Computed values

Crystal, Space group, Case, Method, Remark, Result, lab value
Cu8O3S, P-42m, +2% uniaxial strain along [110], DFT (PBEsol), -, lattice constant a 4.329 Å; lattice constant c 8.974 Å; density 5.816 g/cm³; mean distance to the nearest neighbour 1.857 Å; shortest distance from Cu to its first shell of neighbours 1.828 Å; longest distance from Cu to its first shell of neighbours 1.844 Å, -
Pb2ZrTiO6, R3m, "-3% uniaxial strain along [0001], other dimensions held", DFT (PBEsol), -, mean distance to the nearest neighbour 2.057 Å; shortest distance from Pb to its first shell of neighbours 2.464 Å; longest distance from Pb to its first shell of neighbours 2.510 Å, -
cubic Sr₂ZrTiO₆, No. 225, -, DFT (PBEsol), -, theoretical band gap 2.44 eV, -
orthorhombic GaAl₅As₆, No. 25, -, PBE+D4, -, theoretical smallest direct gap 1.406 eV, -
rhombohedral zinc germanium nitride, No. 160, -, DFT-LDA, -, shear modulus (Hill average) 84.66 GPa; Young's modulus (Hill average) 219.1 GPa; elastic constant C11 311.7 GPa; elastic constant C12 126.2 GPa; elastic constant C13 93.94 GPa; elastic constant C33 344.8 GPa, -
rutile germania, No. 136, -3.6% uniaxial deformation along [001], DFT (PBEsol), -, static dielectric constant 14.4, "unstrained GeO2 (P42/mnm): static permittivity 14.5 (single crystal, in the basal plane, infrared reflectance)"
cubic perovskite rubidium lead iodide, -, -, revPBE, -, mean electron effective mass 0.19 electron masses, -
L12 Fe₃Ni, No. 221, -0.5% uniaxial deformation along [001], DFT (PBEsol), -, net magnetic moment 1.50 μB per atom, -
monoclinic Re₂WTiTe₈, No. 6, -, PBE+D3(BJ), -, volume 24.0 Å³ per atom, -
MgSiAs2, Pna21, -, MACE-MPA-0 (machine-learned potential), -, formation energy -0.31 eV per atom, -
BaSrMgReO6, F-43m, -, DFT (PBE), -, lattice constant a 8.080 Å; density 6.692 g/cm³; mean distance to the nearest neighbour 2.143 Å; shortest distance from Mg to its first shell of neighbours 2.095 Å; longest distance from Mg to its first shell of neighbours 2.095 Å, -
BaSrTi2O6, Fm-3m, +0.75% biaxial strain in the (001) plane, DFT (r2SCAN), -, density 5.526 g/cm³; mean distance to the nearest neighbour 2.145 Å; shortest distance from Sr to its first shell of neighbours 2.802 Å; longest distance from Sr to its first shell of neighbours 2.819 Å; strain normal to the (001) plane -0.489 %, -
orthorhombic ZrMo₂N₃, No. 71, -, DFT (PBEsol), -, density of states within about 0.2 eV of the Fermi level 0.633 states/eV per atom, -
wurtzite cadmium sulphide, No. 186, -, Stillinger-Weber (force field), -, shear modulus (Hill average) 41.72 GPa; Young's modulus (Hill average) 102.0 GPa; elastic constant C11 118.8 GPa; elastic constant C12 34.38 GPa; elastic constant C13 30.01 GPa; elastic constant C33 123.2 GPa, "shear modulus 15 GPa (hexagonal, 293 K, polycrystal average from single-crystal data), Young's modulus 45 GPa, C11 90.7 GPa, C12 52.08 GPa (wurtzite, single crystal, 300 K, adiabatic), C13 45.7 GPa (wurtzite), C33 93.8 GPa"
KLaTe2, R-3m, +1% uniaxial strain along [1-100], DFT (PBE), -, lattice constant c 24.59 Å; density 4.512 g/cm³; mean distance to the nearest neighbour 3.338 Å; shortest distance from K to its first shell of neighbours 3.593 Å; longest distance from K to its first shell of neighbours 3.602 Å; mean transverse strain -0.284 %, "unstrained KLaTe2 (R-3m): a = 4.66, c = 24.41 Å"
orthorhombic Rb₂PtS₂, No. 71, under biaxial strain of -3% in the (001) plane, DFT (PBE), -, "energy relative to the unstrained cell 15.65 meV/atom; mean in-plane stress, positive in tension -3.082 GPa", -
HgZn3S2Se2, P3m1, -, DFT (r2SCAN), -, volume 22.6 Å³ per atom, -
monoclinic In₄Ga₂PAs₅, No. 5, under biaxial strain of +1.5% in the (001) plane, DFT (PBEsol), -, volume 26.2 Å³ per atom, -
monoclinic Co₄HfZrSi₄, No. 12, under biaxial strain of +0.75% in the (100) plane, DFT (PBE), -, longest distance from Zr to its first shell of neighbours 3.052 Å; strain normal to the (100) plane -0.575 %, -
cubic NbMnCoAl, No. 216, under biaxial strain of -1% in the (001) plane, DFT (r2SCAN), -, theoretical smallest direct gap 0.353 eV, -
hexagonal WMoS₂Te₂, No. 187, under biaxial strain of +1.5% in the (0001) plane, PBE+D3(BJ), -, lattice constant a 3.366 Å; lattice constant c 12.79 Å; density 7.924 g/cm³; mean distance to the nearest neighbour 2.580 Å; shortest distance from W to its first shell of neighbours 2.708 Å; longest distance from W to its first shell of neighbours 2.708 Å, -
monoclinic NbMoTe₃, No. 11, -, PET-MAD-S 1.6 (machine-learned potential), without LO-TO splitting, highest zone-center phonon frequency 260 cm⁻¹, -
delta′-niobium nitride, No. 194, -, DFT-LDA, doubtful, mean Fermi velocity 4.506 10⁵ m/s, -
monoclinic HZO, No. 15, -, rev-vdW-DF2, -, energy relative to the Pmmn order -1.650 meV/atom, -